Calculated properties

Calculations on Al3In5Ni4 (No. 215) with MS2 (remark: doubtful) yield a N(E) within ~0.4 eV of E_F of 0.404 states/eV per atom.

With HSE06, we obtain for PSeV (No. 71) a N(E) within ~0.2 eV of E_F of 0.145 states/eV per atom, a spin polarisation in the vicinity of the Fermi level of 50.49 % and a maximum atom-resolved spin moment of 1.175 μ_B.

With rVV10, we obtain for sulfur dioxide (No. 1) (remark: doubtful: two programs disagree under rVV10) a V/N of 17.6 Å3/atom. Measurements on SO2 (Aea2) find a volume of 18.45 Å³/atom (143 K, diffraction).

With r²SCAN+D3(BJ)-ATM, we obtain for AsBeCs2PRb2 (No. 160) (biaxially strained by +2.25% in the (0001) plane) a lowest zone-centre optic mode frequency (negative when imaginary) of 28.64 1/cm, a mean electronic dielectric constant ε_∞ of 4.344 and a long-wavelength index of refraction (isotropic average) of 2.084.

Calculations on Cs2HgSe (No. 225) with PBEsol yield a V/N of 37.5 Å3/atom.

With r²SCAN+SOC, we obtain for InMg2Y3 (No. 123) a heat of formation of -0.32 eV per atom.

Calculations on Pb3S3SeSn (No. 160) with PBEsol yield a heat of formation of -0.53 eV per atom.

With HSE06, we obtain for AlC2CsO6 (No. 148) a theoretical smallest valence-to-conduction band gap at the same k-point of 6.723 eV.

Calculations on CGe3Pb4 (No. 115) (biaxially strained by +3% in the (001) plane) with vdW-DF3-opt2 yield a V/N of 29.1 Å3/atom.

Calculations on Al2MoNi (No. 225) with PBEsol yield a heat of formation of -0.21 eV per atom.

Calculations on AlLiRh2 (No. 225) with PBEsol yield a lowest zone-centre optic mode frequency (negative when imaginary) of 168.8 1/cm.

With r2SCAN, we obtain for TiAu3In2 (P4/mmm) a ρ_0λ averaged over transport directions of 13.78 10⁻¹⁶ Ω m², a basal-plane ρλ of 12.52 10⁻¹⁶ Ω m² and a ρλ product along [001] of 17.23 10⁻¹⁶ Ω m².

Calculations on TlAt (Fm-3m) with HSE06 yield a V/N of 46.6 Å3/atom.

Calculations on CMoZr (No. 157) with PBEsol yield a heat of formation of -0.46 eV per atom.

With BLYP, we obtain for lanthanum diselenide (No. 71) (biaxially strained by +2.25% in the (010) plane) a V/N of 33.1 Å3/atom.

Calculations on Cl6Rb2S (No. 225) (-0.5% strain applied along the [111] axis) with PET-OMat-S (machine-learned potential) yield an energy relative to the unstrained structure of 0.051 meV/atom and a stress along the uniaxial loading direction (positive for tension) of -0.108 GPa.

With PBEsol, we obtain for potassium fluoroselenite (No. 11) (-0.8% strain applied along the [100] axis) an energy relative to the unstrained structure of 0.149 meV/atom and a stress along the uniaxial loading direction (positive for tension) of -0.327 GPa.

With PBEsol, we obtain for MoNiW2 (No. 123) a ρ_0λ averaged over transport directions of 6.014 10⁻¹⁶ Ω m², a basal-plane ρλ of 5.907 10⁻¹⁶ Ω m², a ρλ product along [001] of 6.240 10⁻¹⁶ Ω m², a VRH Poisson's ratio of 0.360, an aggregate compressional wave velocity V_P of 5.127 km/s and a transverse wave speed c_T in a polycrystalline solid of 2.396 km/s.

With SCAN+rVV10, we obtain for FrInO2 (No. 122) a V/N of 21.4 Å3/atom.

Calculations on ZrTe2 (C2/m) with r2SCAN yield a N(E) within ~0.2 eV of E_F of 0.130 states/eV per atom, a modulus of rigidity (Hill average) of 25.52 GPa, a Young's modulus (Voigt–Reuss–Hill average) of 61.29 GPa, a VRH Poisson's ratio of 0.201, an aggregate compressional wave velocity V_P of 3.371 km/s and a transverse wave speed c_T in a polycrystalline solid of 2.062 km/s.

With PBEsol, we obtain for Ca2S3TeTh (No. 38) a harmonic mean of the directional hole effective masses of 0.699 m0, a modulus of rigidity (Hill average) of 23.11 GPa, a Young's modulus (Voigt–Reuss–Hill average) of 58.00 GPa, a maximum phonon frequency at Γ (simulation cell) of 266.9 1/cm, a formation energy referenced to the Cmmm phases of Ca2ThTe4 and Ca2ThS4 of 4.042 meV/atom and a VRH Poisson's ratio of 0.255.

Calculations on AlInS2Te (No. 8) with rVV10 yield a V/N of 27.0 Å3/atom.

With PBEsol, we obtain for L12 MnNi3 (+2% strain applied along the [001] axis) a lowest zone-centre optic mode frequency (negative when imaginary) of 213.8 1/cm.

With PET-OMat-S (machine-learned potential), we obtain for Ca2CuN2Pd (No. 47) (remark: without LO-TO splitting) a maximum zone-center phonon frequency (no LO-TO splitting) of 807 1/cm.

With r²SCAN+D3(BJ), we obtain for Be4SO3 (Amm2) (+2% biaxial strain in the (001) plane, other dimensions held) a theoretical smallest valence-to-conduction band gap at the same k-point of 3.602 eV.

Calculations on MgO4Zn3 (No. 38) with PBEsol yield a V/N of 12.3 Å3/atom.

With HSEsol, we obtain for MgMn3SeSTe2 (Pm) (on the lattice of MgCd3SeSTe2) a maximum atom-resolved spin moment of 4.562 μ_B.

Calculations on HfSiO4 (I41/amd) with PBEsol yield a lowest zone-centre optic mode frequency (negative when imaginary) of 135.4 1/cm.

Calculations on Ba5P4 (Cmce) (+1.5% biaxial strain in the (001) plane) with r2SCAN yield a V/N of 33.6 Å3/atom. Experiment gives unstrained Ba5P4 (Pnma) a volume of 32.10 Å³/atom (diffraction).

Calculations on RuSn2 (No. 140) (biaxially strained by +1% in the (110) plane) with HSE06 yield a lowest zone-centre optic mode frequency (negative when imaginary) of 88.79 1/cm.

With CHGNet 0.3.0 (machine-learned potential), we obtain for F6NiRbSb (No. 143) a lowest zone-centre optic mode frequency (negative when imaginary) of 58.06 1/cm.

Calculations on PbSe2Te2Zn3 (No. 8) with r2SCAN yield an electron band mass of 0.22 m0.